Compound  Space group  Case  Functional  Remark  Result  measured
SnHf$_{2}$SiO$_{8}$  I$\bar{4}$m2  uniaxial [110] strain of -1.2%  PBE  -  mean strain normal to the load axis 0.444 %  -
CuAu$_{3}$  Pm$\bar{3}$m  +1.5% isotropic strain within the (001) plane  EAM (force field)  -  total energy per atom referenced to zero strain 2.169 meV/atom; mean in-plane stress (negative in compression) 1.403 GPa  -
Li4CaN2  I41/amd  +2.4% biaxial strain in the (001) plane  SevenNet-l3i5 (machine-learned potential)  -  total energy per atom referenced to zero strain 5.734 meV/atom; mean in-plane stress (negative in compression) 2.808 GPa  -
Al$_{2}$In$_{3}$As$_{5}$  Cm  -1.5% isotropic strain within the (100) plane  MACE-MPA-0+D3(BJ) (machine-learned potential)  -  cell volume per atom 25.6 Å^3/atom  -
TlBiSeTe  R3m  -  PBE0@PBE  -  calculated smallest direct gap 0.862 eV  -
silicon(IV) oxide (SiO$_{2}$)  Ima2  -  r2SCAN  doubtful  harmonic average of the effective mass of holes over crystal directions 3.781 m0  -
elemental gallium (Ga)  I$\bar{4}$3d  -1% isotropic strain within the (111) plane  r2SCAN  -  DOS within ~0.2 eV of E$_{F}$ 0.373 states/eV per atom; total energy per atom referenced to zero strain 0.762 meV/atom; mean in-plane stress (negative in compression) -0.898 GPa  -
IrLaSi$_{3}$  I4mm  -  PET-MAD-S 1.6 (machine-learned potential)  -  E$_{f}$ -0.90 eV per atom  -
AgCr$_{6}$Li$_{2}$O$_{12}$  P$\bar{3}$  -  r2SCAN  -  magnetic moment per atom 0.71 μB per atom  -
GeBi$_{2}$Se$_{2}$Te$_{2}$  R3m  -  LDA  -  cell volume per atom 28.3 Å^3/atom  -
NiAs-type manganese monoselenide  P6$_{3}$/mmc  -  PBE+U  -  cell volume per atom 21.1 Å^3/atom  MnSe (P63mc): volume 24.70 Å³/atom (diffraction)
cubic perovskite caesium magnesium fluoride  -  -  PBE+U  -  Voigt–Reuss–Hill shear modulus 36.24 GPa; Young's modulus E in the Hill approximation 91.18 GPa; c$_{11}$ 94.03 GPa; c$_{12}$ 47.25 GPa; c$_{44}$ 48.59 GPa  -